First-principles data

trigonal ordered Mg0.5Cd0.5 (#156), +3% (0001) biaxial strain by CHGNet 0.3.0 (machine-learned potential) => cell volume per atom 22.9 Å³ per atom [experiment: unstrained Mg0.5Cd0.5 (Pmma): volume = 21.31 Å³/atom (diffraction)]
Ga2PAs (P3m1) by PET-OMat-S+D3(BJ) (machine-learned potential) => cell volume per atom 21.5 Å³ per atom